Calculated properties

Experiment gives NaFeO2 (Pna21) an ordered moment of 4.2 μB (β, for Fe, 290 K). According to rev-vdW-DF2, NaFeO2 (sodium ferrite) (Pna21) has a spin moment at the Fe site of 3.20 μB.
According to LAK, chalcopyrite lithium indium telluride (I-42d) has an E_f of -0.79 eV/atom.
Measurements on Mg4Ta2O9 (P-3c1) find a highest zone-centre phonon of 823 cm⁻¹ (powder, 84 K, Raman scattering). At the vdW-DF-cx level, corundum-type Mg4Ta2O9 (P-3c1) (remark: without LO-TO splitting) shows an ω_max(Γ) of 799 cm^-1.
As measured, Ba3GeS5 (Pnma) has a band gap of 3.0 eV (orthorhombic, single crystal). According to HSE06, Ba3GeS5 (Pnma) has a calculated electronic band gap of 3.24 eV.
At the r²SCAN0 level, Ba2ZnV2O8 (P21/c) (at the r2SCAN geometry) shows a calculated lowest direct bandgap of 6.22 eV.
Experiment gives CuI (F-43m) a zone-centre TO phonon of 16.6 meV (zincblende, 4 K). At the PBEsol level, gamma-CuI (F-43m) shows a TO phonon frequency at Γ of 144 cm^-1.
As measured, Ag2Te (P21/c) has a volume of 22.56 Å³/atom (297 K, diffraction). According to RPBE, beta-silver(I) telluride (P21/c) has an atomic volume of 24.7 Å³ per atom.
Measurements on TiC (Fm-3m) find a C44 of 175 GPa (cubic, single crystal, 298 K). According to LDA, rock-salt titanium monocarbide (Fm-3m) has an elastic stiffness constant C33 of 592 GPa, an elastic stiffness constant C44 of 179 GPa and an elastic stiffness constant C66 of 179 GPa.
At the r²SCANh level, tetragonal barium peroxide (I4/mmm) shows a high-frequency dielectric constant ε∞ of 3.25.
In experiments on KF (Fm-3m), the bulk modulus is 30.5 GPa (rocksalt, 293 K). At the r²SCAN, Reuss's bound at 300 K level, KF (Fm-3m) shows a K0 of 31 GPa.
At the revPBE level, skutterudite LaRu4P12 shows a net magnetic moment μ of 0.00 μB per atom.
In experiments on Bi2Ga4O9 (Pbam), the volume is 12.65 Å³/atom (293 K, diffraction). At the HSE06+D3 level, Bi2Ga4O9 (Pbam) shows an atomic volume of 12.7 Å³ per atom.
At the r²SCAN+D4 level, SrTa2O6 (strontium metatantalate) (Pnma) shows an E_f of -3.33 eV/atom.
At the RPBE level, K2EuGeSe5 (P21/c) (remark: it relaxed far from the starting structure) shows a spin moment at the Eu site of 6.81 μB.
In experiments on Pb4Ga4GeS12 (P-421c), the band gap is 2.35 eV (optical spectrum). According to HSE06, Pb4Ga4GeS12 (P-421c) has a calculated electronic band gap of 3.20 eV.
As measured, ZrSi2 (Cmcm) has a = 3.698, b = 14.761, c = 3.665 Å (X-ray powder diffraction, on the paper's own axes). According to r²SCANh, ZrSi2 (zirconium disilicide) (Cmcm) has a unit-cell parameter a of 3.689 Å, a b-axis lattice constant of 14.813 Å and a cell parameter along the c axis of 3.655 Å.
According to vdW-DF2, ThMn12-type titanium beryllide has an E_f of -0.14 eV/atom.
As measured, Ba3Dy2P4S16 (Pbcn) has a = 19.112, b = 10.265, c = 12.602 Å (293 K, diffraction, on the paper's own axes). At the PBE level, Ba3Dy2P4S16 (Pbcn) shows a unit-cell parameter a of 19.409 Å, a b-axis lattice constant of 10.429 Å and a cell parameter along the c axis of 12.784 Å.
According to RPBE, BaFeF4 (Cmc21) has a calculated lowest direct bandgap of 0.67 eV.
Experiment gives NaNbO3 (Pbcm) a formation enthalpy of -1315.9 kJ/mol (298 K). At the SCAN level, P-phase sodium niobium oxide shows an E_f of -2.77 eV/atom.
According to r²SCANh, Ti2AlC MAX phase (P63/mmc) has an atomic volume of 13.8 Å³ per atom.
According to B3LYP, ZnMoO4 (zinc molybdate) (P-1) has a high-frequency dielectric constant ε∞ of 3.21.
In experiments on CuGaS2 (I-42d), the volume is 18.75 Å³/atom (diffraction). At the optB88-vdW level, chalcopyrite copper gallium disulfide shows an atomic volume of 19.2 Å³ per atom.
According to r²SCAN+rVV10, corrected for spin-orbit coupling, Co3Sn2S2 (R-3m) has an E_f of -0.32 eV/atom.
In the lab, Nd2Ti2O7 (P21) shows a static permittivity of 36 (ceramic, at 9.1 GHz). According to r²SCAN+D4, Nd2Ti2O7 (P21) has an εs of 36.1.
According to r²SCAN, harmonic, beta-Bi2Mo2O9 has an ω_max(Γ) with LO-TO splitting of 925 cm^-1.
According to LDA, titanite-type CaSi2O5 (C2/c) has a G_iso of 63.6 GPa, a tensile modulus (isotropic) of 171 GPa, an effective isotropic Poisson ratio of 0.343, an elastic stiffness constant C11 of 278 GPa, an elastic stiffness constant C12 of 94.8 GPa and an elastic stiffness constant C13 of 98.3 GPa.
According to rVV10, NaInO2 (sodium indate) (R-3m) has an E_f of -1.79 eV/atom.
According to RPBE, monazite-type europium(III) phosphate has an elastic stiffness constant C33 of 83.8 GPa, an elastic stiffness constant C44 of 37.9 GPa and an elastic stiffness constant C66 of 39.5 GPa.
Experimentally, LiAl(PO4)(OH) (P-1) has a volume of 8.90 Å³/atom (diffraction). According to r²SCAN+D4, montebrasite (LiAl(PO4)(OH)) has an atomic volume of 8.8 Å³ per atom.
According to r²SCAN0, orthorhombic cesium lead tribromide (Pnma) has a calculated lowest direct bandgap of 3.58 eV.
As measured, GaSb (F-43m) has a shear modulus of 35.4 GPa (zincblende, isotropic polycrystal average), a Young's modulus of 76 GPa (sphalerite), a Poisson's ratio of 0.31 (zincblende), a C11 of 88.34 GPa (cubic) and a C12 of 40.4 GPa (ZnS type, single crystal, adiabatic). According to r²SCANh, GaSb (gallium antimonide) has a G_iso of 36.9 GPa, a tensile modulus (isotropic) of 90.7 GPa, an effective isotropic Poisson ratio of 0.228, an elastic stiffness constant C11 of 90.1 GPa, an elastic stiffness constant C12 of 38.5 GPa and an elastic stiffness constant C13 of 38.5 GPa.